First-principles data

tetragonal Al$_{3}$B$_{2}$Sb$_{5}$ [#119], -1.5% (001) biaxial strain | PBEsol (remark: doubtful: the gap is so narrow that the bands may be crossed or inverted) | calculated E$_{g}$: 0.12 eV
orthorhombic NaLi$_{2}$AgI$_{4}$ [#40] | PET-MAD-S 1.6+D3(BJ) (machine-learned potential) | G$_{Hill}$: 2.61 GPa | VRH-averaged elastic modulus E: 7.47 GPa | highest phonon frequency at q = 0 for the cell used in the calculation: 315.4 1/cm | ΔE vs. I$\bar{4}$2m order: -0.232 meV/atom | ν$_{VRH}$: 0.429 | v$_{L}$ (polycrystal): 2.322 km/s
wurtzite MgTe [P63mc], +1.8% shear strain between [1-100] and [11-20] | r²SCAN | hole effective mass (harmonic mean over directions): 0.507 m0 | total energy per atom referenced to zero strain: 0.446 meV/atom | shearing stress (τ): 0.234 GPa
B2 NiMn [#221], +2% uniaxial strain parallel to [001] | HSE06 | DOS within ~0.2 eV of E$_{F}$: 0.133 states/eV per atom | spin polarization around the Fermi energy: 100 % | highest spin magnetic moment among all atomic sites: 4.078 μ_B | total energy per atom referenced to zero strain: 1.464 meV/atom | uniaxial stress σ (positive in tension): 2.429 GPa
C12H12Cl4N2Pt [P-1] | PBEsol (remark: doubtful) | hole effective mass (harmonic mean over directions): 3.770 m0
trigonal Cs$_{2}$FeF$_{6}$ [#164], ferromagnetic (10$\bar{1}$1) sheets with alternating magnetization | PBEsol | highest spin magnetic moment among all atomic sites: 3.240 μ_B | relative energy vs. the run started from ferromagnetic order: -44.99 meV per Fe atom
tetragonal CrN [#139] | GAM | atomic volume: 9.3 A^3/atom; vs lab value: CrN (Fm-3m): volume = 8.92 Å³/atom (diffraction)
bromoform (CHBr3) [P63], at 1.5 GPa | LDA | wavenumber of the lowest-lying optical phonon at the Brillouin zone centre (negative if imaginary): 49.97 1/cm
tetragonal NaBiSn$_{2}$O$_{6}$ [#123] | r2SCAN+rVV10 | calculated minimum direct band gap: 3.621 eV
orthorhombic HgPb$_{3}$Se$_{2}$Te$_{2}$ [#65] | TPSS | atomic volume: 31.0 A^3/atom
monoclinic Zr$_{2}$S$_{2}$SeTe [#11] | PBEsol | reflectance R at λ = 589 nm: 43.87 % | real part of the complex refractive index at 589 nm: 2.574 | 589 nm extinction coefficient: 2.360 | real part of the complex refractive index at 193 nm: 1.599 | 193 nm extinction coefficient: 1.847
TlNiAlF6 [P312], +3.6% biaxial strain in the (0001) plane | HSE06 | net magnetization: 0.22 μ_B/atom
tetragonal MgGa$_{6}$Al [#123], under an applied pressure of 10 GPa | LDA (VWN)+SOC | DOS within ~0.2 eV of E$_{F}$: 0.346 states/eV per atom
tetragonal Ta$_{2}$Ag$_{9}$Ni [#123] | EV93 (remark: doubtful: a missing or small moment may come from starting with too little spin, or none) | net magnetization: 0.00 μ_B/atom
monoclinic NbTa$_{4}$Mo [#12] | PBEsol (remark: without LO-TO splitting) | highest Γ-point phonon frequency: 208 1/cm
MnCo2Ge [Fm-3m], +1.5% biaxial strain in the (001) plane | HSE06 | net magnetization: 1.54 μ_B/atom; vs lab value: unstrained MnCo2Ge (Fm-3m): saturation moment per atom = 1.27 μB (magnetisation measurement)
α-TeO$_{2}$ [#92], +3% (001) biaxial strain | WC | electron band mass: 0.83 m0
hexagonal LaNi$_{2}$Ga [#194] | HSE06 | atomic volume: 18.2 A^3/atom
Ga4PBi3 [R3m], on the lattice of Ga4AsBi3 | r²SCAN | avg. NN distance r$_{NN}$: 2.616 Å | avg. NN distance at the P site (4 neighbors): 2.544 Å
monoclinic CsTlIn$_{2}$Cl$_{4}$ [#10], same cell size and shape as RbTlIn$_{2}$Cl$_{4}$ | HSE06 (remark: doubtful) | electron band mass: 0.41 m0
monoclinic In$_{2}$Ga$_{4}$SeS$_{5}$ [#8], applied [010]–[100] shear of +3.6% | r2SCAN+D3(BJ) | avg. NN distance r$_{NN}$: 2.385 Å | shortest In–neighbor distance in the first coordination shell: 2.490 Å | largest In–ligand distance in the first coordination shell: 2.604 Å
trigonal La$_{2}$NBr$_{2}$ [#164] | vdW-DF-C09 | DOS within ~0.2 eV of E$_{F}$: 0.370 states/eV per atom
monoclinic TaMo$_{3}$SSe$_{7}$ [#6] | HSE06+D3(BJ) (remark: doubtful: it includes the strain energy of another functional's geometry) | ΔH$_{f}$: -0.80 eV per atom
rhombohedral In$_{2}$B$_{2}$N$_{3}$P [#160] | MS-B86bl (remark: doubtful: it includes the strain energy of another functional's geometry) | ΔH$_{f}$: 0.18 eV per atom